Computed values

optB88-vdW gives Mo2AlRh [P4/mmm, No. 123] an atomic volume of 15.0 Å^3/atom.
PET-MAD-S 1.6 (machine-learned potential) predicts that BaScZn [P4/mmm, No. 123] has a bulk elastic modulus of 32 GPa.
HSE06 hybrid DFT gives Rh2Zr3Cd [Fmmm] a D(E) averaged from about 0.2 eV below to about 0.2 eV above EF of 0.681 states/eV per atom, a G_Hill of 37.39 GPa, a Hill Young's modulus EH of 101.8 GPa, a ν (Hill average) of 0.362, a longitudinal wave velocity of the polycrystalline aggregate of 4.736 km/s and a speed of sound (shear waves, polycrystal) of 2.203 km/s.
r2SCAN meta-GGA predicts that CaAgSn [C2, No. 5] has a D(E) averaged from about 0.4 eV below to about 0.4 eV above EF of 0.294 states/eV per atom and a highest Gamma-point phonon wavenumber of the calculated cell of 197.1 cm-1.
HSE06 hybrid DFT predicts that HfW [P21/m] (on the lattice of TiW) has a calculated VBM–CBM gap of 0.00 eV.
rSCAN predicts that ScCuRhSi2 [I-4m2, No. 119] has a D(E) averaged from about 0.2 eV below to about 0.2 eV above EF of 0.596 states/eV per atom.
GW (G0W0@HSE06) gives AgTaF6 [R-3m, No. 166] a calculated VBM–CBM gap of 7.84 eV.
SOGGA predicts that CaS3 [Aea2, No. 41] has an atomic volume of 21.0 Å^3/atom.
DFT (PBEsol) gives Sr2Mg2SeS3 [Pmm2, No. 25] an electron effective mass of 0.47 m0.
HSE06 hybrid DFT gives YMn2GeSi [I4mm] (remark: doubtful) an E_f of -0.55 eV per atom.
r2SCAN meta-GGA gives Sc2AlF9 [P-3m1] a lowest Γ-point phonon frequency excluding acoustic modes (imaginary reported as negative) of 63.70 cm-1, a mean electronic dielectric constant ε∞ of 2.045, a directionally averaged long-wavelength refractive index of 1.430 and a ne − no of 0.001.
AM05 predicts that B20 NiSi [P213, No. 198] has an atomic volume of 11.1 Å^3/atom. In experiments on NiSi (Pnma), the volume is 12.09 Å³/atom (diffraction).
DFT (PBEsol) gives VGeO4 [I-4, No. 82] (ε_[001] = -2%, uniaxial) an atomic volume of 18.2 Å^3/atom.
r2SCAN meta-GGA predicts that LaCd5 [P6/mmm, No. 191] has a ρ_calc of 8.018 g cm⁻³, a mean nearest-neighbour (NN) spacing of 3.015 angstrom, an a of 5.934 angstrom, a lattice parameter c of 4.761 angstrom and an average distance from the Cd site to the atoms in its nearest-neighbour shell of 2.944 angstrom.
HSEsol+SOC predicts that Zn3CdSTe3 [Cm, No. 8] has a hole effective mass (harmonic mean over directions) of 0.241 m0 and an E_mix (ref. Zn4STe3 and Cd4STe3, both I-42m) of 5.307 meV/atom.
r2SCAN+D4 gives Ba2CN2Br2 [C2/m, No. 12] ((001) in-plane biaxial strain of -1.5%) an energy difference ΔE with respect to the unstrained lattice of 1.700 meV/atom and a mean in-plane normal stress in the tension-positive convention of -0.693 GPa.
HSE06 hybrid DFT gives B2 PdAl [Pm-3m] (+2.4% biaxial strain in the (001) plane) a D(E) averaged from about 0.2 eV below to about 0.2 eV above EF of 0.263 states/eV per atom and a Fermi velocity averaged over the Fermi surface of 12.61 10⁵ m/s.
DFT (PBEsol) gives Ti2V2Au [I4/mmm] an intrinsic resistivity at 300 K of 46.3 μΩ-cm.
DFT (PBEsol) gives Tl6MoO12 [R-3, No. 148] a hole effective mass (harmonic mean over directions) of 3.196 m0, a G_Hill of 37.11 GPa, a Hill Young's modulus EH of 101.8 GPa, a single-crystal elastic constant C11 of 178.7 GPa and a single-crystal elastic constant C12 of 109.3 GPa.
DFT (PBEsol) gives TlSbF6 [C2/m, No. 12] a total (electronic + ionic) dielectric constant of 7.6.
HSEsol predicts that IrAgZn4Si2 [P-6m2, No. 187] has a D(E) averaged from about 0.2 eV below to about 0.2 eV above EF of 0.197 states/eV per atom.
r2SCAN meta-GGA predicts that Ta2MoN3 [R32] (+2% uniaxial strain along [0001]) has an a of 5.035 angstrom, a lattice parameter c of 8.738 angstrom, a ρ_calc of 12.98 g cm⁻³, a mean nearest-neighbour (NN) spacing of 2.214 angstrom, a smallest first-neighbour distance of nitrogen of 2.210 angstrom and a d_max from N to its first coordination shell of 2.230 angstrom.
r2SCAN+SOC gives TiTaW6 [Amm2, No. 38] a calculated VBM–CBM gap of 0.00 eV.
PET-OMat-S (machine-learned potential) gives WPtAg [P4/nmm] (+1.2% biaxial strain in the (001) plane) an atomic volume of 16.5 Å^3/atom.
r2SCAN meta-GGA gives Mg4CuGa [I422, No. 97] a 300 K lattice-scattering resistivity in the basal plane of 9.380 μΩ-cm, a phonon-limited electrical resistivity ρc at 300 K of 9.471 μΩ-cm, a total EPC strength λ of 0.353 and a mean free path of electrons at 300 K of 13.14 nm.
DFT-LDA predicts that InSn3C3N [Pm, No. 6] has a hole effective mass (harmonic mean over directions) of 0.332 m0.
DFT (PBEsol) predicts that Ba2RuGaO6 [Fm-3m, No. 225] (remark: not the ground state) has an atomic volume of 12.5 Å^3/atom.
rMS-RPBEl gives ScPt2Pb [Fm-3m, No. 225] (constrained to the ScCo2Pb lattice) a D(E) averaged from about 0.2 eV below to about 0.2 eV above EF of 0.440 states/eV per atom and a Fermi velocity averaged over the Fermi surface of 7.002 10⁵ m/s.
r2SCAN meta-GGA gives TaNb2Au6Pb3 [Cmmm, No. 65] (constrained to the TaNb2Au6Ga3 lattice) a calculated VBM–CBM gap of 0.00 eV.
DFT (PBEsol) gives SrZnGa2Sn [Imm2, No. 44] (remark: without LO-TO splitting) an ω_max(Γ) of 229 cm-1.
WC gives Sc2InO [R-3m, No. 166] a calculated VBM–CBM gap of 0.00 eV.
BEEF-vdW gives BaSnO2 [Pmmn, No. 59] an E_f of -2.08 eV per atom.